Simulation summary

r2SCAN run on Ir7Ta in Fm-3m finished: volume = 14.6 Å³/atom
LDA run on K2ZnCl4 in C2/m (remark: doubtful: it relaxed to a cell whose proportions differ from the given one's by over 8%) finished: volume = 22.7 Å³/atom; vs experiment: K2ZnCl4 (Pna21): volume 29.54 Å³/atom (diffraction)
PBEsol run on FeTa6P2 in P-62m, +2.25% shear, axes [1-100] and [11-20] finished: calculated electronic band gap = 0.00 eV
SCAN run on palladium(II) selenide in P6_3/mmc finished: mean density of states in a window of roughly ±0.2 eV centred on EF = 0.483 states/eV per atom, avg. Fermi velocity vF = 4.636 10⁵ m/s
PET-MAD-S 1.6 (machine-learned potential) run on Mg4Pd3Zn in R-3m (remark: without LO-TO splitting) finished: highest-frequency Γ mode without LO–TO splitting = 281 cm⁻¹
r2SCAN+rVV10 run on SnZrSe4, 2D sheet, -0.5% in-plane biaxial strain finished: E_vac − EF = 6.16 eV
HSE06 run on CaSr2NSb in Imma finished: calculated electronic band gap = 0.76 eV
PBEsol run on Li3VO4 in I-42m finished: volume = 10.5 Å³/atom; vs experiment: Li3VO4 (Pmn21): volume 10.65 Å³/atom (diffraction)